Computed values

With r2SCAN, we obtain for Sc3CuO (Cmcm) (ε = +2% along [100], all other strain components zero) a mean distance to the nearest neighbour of 2.365 Å, a shortest distance from Sc to its first shell of neighbours of 2.263 Å and a longest distance from Sc to its first shell of neighbours of 2.285 Å.

Calculations on TiCu2Al (P6_3/mmc) (under biaxial strain of -0.75% in the (0001) plane) with revTPSS yield a density of states within about 0.2 eV of the Fermi level of 0.435 states/eV per atom.

Calculations on HfTiSe2Te2 (Cm) with rVV10 yield a volume of 27.1 Å³/atom.

Calculations on MnPt2Cd (P4/mmm) with HISS yield a net moment of 0.00 μB/atom.

With PBEsol, we obtain for MnRh2WO8 (Cmmm) (under biaxial strain of -3.6% in the (100) plane) a volume of 9.8 Å³/atom.

In the lab, CdGeAs2 (I-42d) shows a band gap of 0.57 eV. Calculations on CdGeAs2 (Ama2) with HSE06 yield a computed band gap of 0.00 eV.

Calculations on Zn3SeTe2 (C222) (under biaxial strain of -0.75% in the (001) plane) with r2SCAN yield a volume of 23.9 Å³/atom.

Calculations on LaYFe2CSi2 (Cm) with HSE03 yield a volume of 16.2 Å³/atom.